Crystal; Symmetry; System; experimental value; Theory; Remark; Result
Mo6IrAl; No. 123; -; -; PET-MAD-S 1.6 (machine-learned potential); -; "C44 93.31 GPa; Poisson's ratio (Hill) 0.346; polycrystalline longitudinal sound velocity 5.221 km/s; transverse elastic wave velocity in the polycrystal 2.532 km/s; Debye temperature from elastic constants 341.9 K"
ε-Cu3Sn; Pmmn; +1.6% biaxial strain in the (001) plane; -; SevenNet-l3i5 (machine-learned potential); without LO-TO splitting; highest-frequency Γ mode without LO–TO splitting 202 1/cm
In2BP3; I-4m2; -; -; DFT (PBEsol); -; mean atomic volume 20 Å³/atom
silver monofluoride; No. 194; -; AgF (Fm-3m): volume 14.89 Å³/atom (diffraction); DFT-LDA; doubtful: it relaxed to a cell whose proportions differ from the given one's by over 8%; mean atomic volume 13 Å³/atom
InSnIBr2; No. 12; -; -; HSE06 hybrid DFT; -; "crystal density 4.250 g/cm^3; mean NN distance 2.961 Å; lattice parameter along the a axis 15.07 Å; b 4.545 Å; c lattice constant 12.81 Å; ∠(a, c) of the conventional cell 112.1 degrees"
NaAlVO4; No. 82; -; -; DFT (PBEsol); without LO-TO splitting; highest-frequency Γ mode without LO–TO splitting 854 1/cm
Ni3Sn; P63/mmc; +0.8% biaxial strain in the (10-10) plane; -; DFT (PBEsol); without LO-TO splitting; highest-frequency Γ mode without LO–TO splitting 264 1/cm
YFe2Ga2C; P4/mmm; -3% biaxial strain in the (001) plane; -; PET-OMat-S (machine-learned potential); -; min. optical phonon freq. at Γ (imag. as negative) 134.2 1/cm
In2AlGaS4; C2; -; -; r2SCAN meta-GGA; -; "polycrystalline longitudinal sound velocity 3.070 km/s; transverse elastic wave velocity in the polycrystal 1.654 km/s; Debye temperature from elastic constants 188.5 K"
HgGa2Se2Te2; C2; -; -; DD-r²SCANH; -; calculated E_g 1.6 eV
CdAg3; No. 187; -; -; rSCAN; -; mean atomic volume 18 Å³/atom
SnGe3; No. 44; -; -; PET-OMat-S (machine-learned potential); -; maximum zone-centre vibrational frequency of the computational cell 250.7 1/cm
A-lanthanum(III) oxide; -; -; La2O3 (C-form, Ia-3): optical gap 5.6 eV (film, onset of strong absorption, UV absorption edge); DD-r²SCANH; -; calculated lowest direct band-gap energy E_dir 6.105 eV
barium orthostannate; No. 70; -; -; rigid-ion Morse (force field); without LO-TO splitting; highest-frequency Γ mode without LO–TO splitting 758 1/cm
Ta2W2Nb; No. 107; -; -; HSE12s; -; mean atomic volume 17 Å³/atom
BaAgN2; No. 123; -; -; PBEsol+D3(BJ); -; mean atomic volume 16 Å³/atom
yttrium orthoaluminate; No. 26; -; YAlO3 (P63/mmc): volume 12.34 Å³/atom (diffraction); DFT (PBEsol); -; mean atomic volume 11 Å³/atom
CdAl2; No. 225; -; -; DFT-LDA; -; min. optical phonon freq. at Γ (imag. as negative) 206.1 1/cm
lanthanum yttrium oxide; No. 164; -; -; GW (G0W0@r²SCAN); -; calculated lowest direct band-gap energy E_dir 5.531 eV
MgCaO2; R-3m; -; -; HSE06+BSE; -; RI at 589 nm (incl. excitons) 1.968
Mg3HgO4; No. 65; -; -; r2SCAN meta-GGA; -; mean atomic volume 11 Å³/atom
HfZrTiS6; P3m1; +1.5% uniaxial strain along [11-20]; -; HSE06+D3(BJ); -; calculated E_g 0.9 eV
TaVC; No. 157; -; -; HSE06 hybrid DFT; -; calculated E_g 0.0 eV
Zn3Cd; No. 166; lattice parameters set to Zn3In values; -; DFT (PBEsol); -; ρλ figure of merit for c-axis transport 8.676 10⁻¹⁶ Ω m²
GaB2N2P; No. 119; -; -; TM; -; mean atomic volume 10 Å³/atom
KS8; No. 119; -; -; HSE06 hybrid DFT; -; E_f 0.0 eV atom⁻¹
chalcostibite CuSbS2; Pnma; -2.4% biaxial strain in the (100) plane; CuSbS2 (orthorhombic chalcostibite, Pnma): highest zone-centre phonon 332 cm⁻¹ (film, Raman spectroscopy); r2SCAN meta-GGA; without LO-TO splitting; highest-frequency Γ mode without LO–TO splitting 356 1/cm
Rb2HgSiSe4; No. 121; -; -; r2SCAN meta-GGA; without LO-TO splitting; highest-frequency Γ mode without LO–TO splitting 398 1/cm
rhombohedral bismuth(III) telluride; -; -3.6% [1-100] uniaxial strain, lateral dimensions fixed; unstrained Bi2Te3 (R-3m): smallest direct gap 0.18 eV; DFT-LDA; -; calculated lowest direct band-gap energy E_dir 0.308 eV
EuMnSbF; No. 59; at p = 3 GPa; -; SOGGA11-X; -; calculated E_g 2.8 eV
InGa5P6; P-4m2; on the lattice of InGa5As6; -; DFT-LDA; -; calculated lowest direct band-gap energy E_dir 0.452 eV
Cs2SrMnBr6; No. 225; -; -; PBEsol+SOC; -; magnetic moment per atom 0.5 μ_B/atom